We ran optB88-vdW on Ca2FeCo3Si2P2 [C2, monoclinic] (+2.4% isotropic strain within the (001) plane) and found that its V/N is 15.2 Å3/atom.

We ran r2SCAN on Al4P3As [Amm2, orthorhombic] and found that its directionally averaged hole effective mass (harmonic mean) is 0.355 m₀.

When Sr2Sn4SbAs3 [Cm] is calculated with r2SCAN (remark: doubtful: the gap is so narrow that the bands may be crossed or inverted), the theoretical VBM–CBM gap is 0.11 eV.

When HgAlSI [P3m1, trigonal] is calculated with r2SCAN (remark: doubtful), the n_avg (long-wavelength limit, mean over directions) is 2.236.

We ran rVV10 on ScHBrI [R3m, rhombohedral] and found that its conduction-band effective mass is 1.20 m₀.

When In2Al5Sb4As3 [R3m] (at 3 GPa) is calculated with PET-OMAD-S+D3(BJ) (machine-learned potential), the V/N is 25.8 Å3/atom.

When TiMo2 intermetallic [Cmcm, orthorhombic] is calculated with PET-OMAD-S (machine-learned potential), the formation energy per atom is -0.13 eV per atom.

When Ti4Mo3Rh intermetallic [Pmmm, orthorhombic] is calculated with MACE-MPA-0 (machine-learned potential), the min. optical phonon freq. at Γ (imag. as negative) is 75.19 cm^-1.

When Co3Ga2Ge (cobalt gallium germanide) [Cmmm, orthorhombic] is calculated with rev-vdW-DF2 (remark: doubtful: it includes the strain energy of another functional's geometry), the formation energy per atom is -0.22 eV per atom.

When CsCoSe2 (cesium cobalt selenide) [C2/m, monoclinic] is calculated with PET-OMat-S (machine-learned potential), the V/N is 24.4 Å3/atom.

When WAlS4 (tungsten aluminum sulfide) [Cmmm, orthorhombic] (+5.4% shear, axes [100] and [001]) is calculated with MACE-MPA-0 (machine-learned potential) (remark: without LO-TO splitting), the highest phonon wavenumber at q = 0 (without LO–TO splitting) is 431 cm^-1.

When YSc3O8 [Cm] (+1.6% biaxial strain in the (010) plane) is calculated with PBEsol, the min. optical phonon freq. at Γ (imag. as negative) is 142.7 cm^-1, the orientationally averaged electronic relative permittivity εr,∞ is 4.742 and the n_avg (long-wavelength limit, mean over directions) is 2.178.

We ran HSE06 on CaScCu2Pb2 intermetallic [P-3m1, trigonal] (remark: without LO-TO splitting) and found that its highest phonon wavenumber at q = 0 (without LO–TO splitting) is 210 cm^-1.

When CsSrCO3F [P-6m2, hexagonal] is calculated with r2SCAN+D4, the min. optical phonon freq. at Γ (imag. as negative) is 91.39 cm^-1, the orientationally averaged electronic relative permittivity εr,∞ is 2.455, the n_avg (long-wavelength limit, mean over directions) is 1.567 and the extraordinary minus ordinary refractive index is -0.098.

When CdZn2S2Te [P3m1, trigonal] is calculated with GW (G0W0@HSE06), the theoretical VBM–CBM gap is 1.58 eV.

When Pb3SrTa2O9 (lead strontium tantalum oxide) [P6_3/m, hexagonal] is calculated with PBEsol, the orientationally averaged electronic relative permittivity εr,∞ is 5.291, the n_avg (long-wavelength limit, mean over directions) is 2.300 and the extraordinary minus ordinary refractive index is -0.417.

When In7SnPb intermetallic [P312, trigonal] is calculated with PBEsol, the V/N is 26.3 Å3/atom.

When AgGaCl4 [I-4] is calculated with PBEsol (remark: without LO-TO splitting), the highest phonon wavenumber at q = 0 (without LO–TO splitting) is 355 cm^-1.

When Sc2Hf3N4 (scandium hafnium nitride) [P-3m1, trigonal] is calculated with r2SCAN+rVV10, the V/N is 12.7 Å3/atom.

We ran HSE03 on L12 TiAl3 [Pm-3m] (+1% biaxial strain in the (001) plane) and found that its electronic density of states near the Fermi level (within about 0.2 eV) is 0.527 states/eV per atom, its average Fermi velocity is 5.543 10⁵ m/s, its strain-induced change in total energy is 1.893 meV/atom and its ⟨σ∥⟩ (tension positive) is 2.099 GPa.

When Ti2N (titanium nitride) [P-3m1, trigonal] (+3.6% shear, axes [11-20] and [1-100]) is calculated with HSE03, the min. optical phonon freq. at Γ (imag. as negative) is 200.7 cm^-1.

When LiO [P-62m] (at 9 GPa) is calculated with M11, the theoretical minimum direct band gap is 11.22 eV. In experiments on LiO (P63/mmc) at ambient pressure, the optical gap is 3.0 eV (powder, 295 K, UV/Vis diffuse reflectance).

We ran SevenNet-0 (machine-learned potential) on Y2TeSe3 [P-4m2] and found that its bulk modulus K is 79 GPa.

We ran LDA on CaYSeS [R3m, rhombohedral] and found that its V/N is 21.8 Å3/atom.